In experiments on O2 Zr1 (P42/nmc) at ambient pressure, the volume is 11.16 Å³/atom (diffraction). Within r²SCAN, O2 Zr1 (P4<sub>2</sub>/nmc) (under 7.5 GPa pressure) is found to have a mean atomic volume of 11 A^3/atom. Within GGA-PBEsol, Ni3PtSi4 (Pm) is found to have a mean atomic volume of 13 A^3/atom. Within PET-OMat-S (machine-learned potential), Bi1 O3 Rb1 (Pm-3m) ([110] axis strained uniaxially by -2.4%) is found to have a mean atomic volume of 16 A^3/atom. Within GGA-PBEsol, Al3GaO6 (R32) is found to have a mean atomic volume of 9 A^3/atom. When Lu1 O4 Ta1 (P2/c) is measured, the volume is 11.92 Å³/atom (diffraction). Within PET-OMat-S (machine-learned potential), Lu1 O4 Ta1 (P-4m2) is found to have a mean atomic volume of 11 A^3/atom. GePb3 (P-4m2) (at 3 GPa) was studied in GGA-PBEsol, where its mean atomic volume equals 33 A^3/atom. Ge3 N4 (P31c) was studied in PET-OMat-S (machine-learned potential), where its mean atomic volume equals 13 A^3/atom. KScHg2F8 (Cm) was studied in WC, where its mean atomic volume equals 20 A^3/atom. CuAu-ordered Al<sub>0.5</sub>Ga<sub>0.5</sub>N (P-4m2) was studied in GGA-PBE, where its mean atomic volume equals 11 A^3/atom. In the lab, V3Si (Pm-3n) shows a volume of 13.30 Å³/atom (diffraction). Within PET-OMat-S (machine-learned potential), cubic V<sub>3</sub>Si is found to have a mean atomic volume of 13 A^3/atom. When MnTe (Fm-3m) at ambient pressure is measured, the volume is 26.73 Å³/atom (diffraction). Within SevenNet-l3i5 (machine-learned potential), MnTe (P63/mmc) (at 16 GPa) is found to have a mean atomic volume of 16 A^3/atom. When Ni1 O1 (Fm-3m) is measured, the volume is 9.12 Å³/atom (diffraction). Ni1 O1 (R-3m) was studied in RPBE, where its mean atomic volume equals 10 A^3/atom. Ba2ZrTiO6 (P4mm) was studied in GGA-PBEsol, where its mean atomic volume equals 14 A^3/atom. Ge1 O6 Si2 (C222) was studied in GGA-PBE, where its mean atomic volume equals 15 A^3/atom. Experiment gives unstrained V5B2Si (I4/mcm) a volume of 11.38 Å³/atom (diffraction). Within PET-OMat-S (machine-learned potential), V<sub>5</sub>B<sub>2</sub>Si T2 phase ((001) biaxial strain, ε = +1%) is found to have a mean atomic volume of 11 A^3/atom. Measurements on unstrained Ga1 Li1 S2 (Pna21) find a volume of 19.90 Å³/atom (diffraction). Ga1 Li1 S2 (P2<sub>1</sub>) ([100] axis strained uniaxially by +1.2%) was studied in GGA-PBEsol, where its mean atomic volume equals 20 A^3/atom. K1 O2 Sc1 (R-3m) ((0001) biaxial strain, ε = +1.6%) was studied in MACE-MPA-0 (machine-learned potential), where its mean atomic volume equals 15 A^3/atom. Nb1 S6 Sb1 Sr1 (P312) was studied in LDA, where its mean atomic volume equals 24 A^3/atom. Within EAM (force field), Co6 Fe1 Pt1 (P4/mmm) is found to have a mean atomic volume of 12 A^3/atom. As measured, Cu (Fm-3m) has a volume of 11.49 Å³/atom (180 K, diffraction). Within optB86b-vdW, face-centered cubic Cu is found to have a mean atomic volume of 12 A^3/atom. S2 Se4 Sn3 (P-3m1) was studied in rev-vdW-DF2, where its mean atomic volume equals 25 A^3/atom. Ag1 Al2 Ni1 (R3m) ((0001) biaxial strain, ε = +3%) was studied in EAM (force field), where its mean atomic volume equals 16 A^3/atom. ordered In<sub>0.5</sub>Ga<sub>0.5</sub>Se (P-3m1) ((0001) biaxial strain, ε = +2.4%) was studied in PET-OMAD-S+D3(BJ) (machine-learned potential), where its mean atomic volume equals 26 A^3/atom. Within CHGNet 0.3.0 (machine-learned potential), Ga3AlO6 (Cm) (+1.5% uniaxial strain along [001]) is found to have a mean atomic volume of 11 A^3/atom. Within LDA, Nb1 Sb1 Te4 (P-6m2) is found to have a mean atomic volume of 27 A^3/atom. Within MACE-MPA-0 (machine-learned potential), Ag4 Ni1 Pd1 Sn2 (Pm) is found to have a mean atomic volume of 18 A^3/atom. Within rVV10, Sn2PtS3Se3 (Cm) (+1.6% biaxial strain in the (001) plane) is found to have a mean atomic volume of 24 A^3/atom. Within GGA-PBE, Bi1 Sb1 (P2<sub>1</sub>/m) ([001] axis strained uniaxially by -2%) is found to have a mean atomic volume of 34 A^3/atom. Nb1 P1 (P-6m2) was studied in GGA-PBE, where its mean atomic volume equals 16 A^3/atom. Within GGA-PBEsol, CuAu-type NaBi (under 1.5 GPa pressure) is found to have a mean atomic volume of 27 A^3/atom. Within GFN1-xTB (tight binding), ordered Ge<sub>0.125</sub>Si<sub>0.875</sub> (P3m1) is found to have a mean atomic volume of 22 A^3/atom. Nb1 O4 Ti1 (I-4m2) ((001) biaxial strain, ε = +1.2%) was studied in vdW-DF, where its mean atomic volume equals 13 A^3/atom.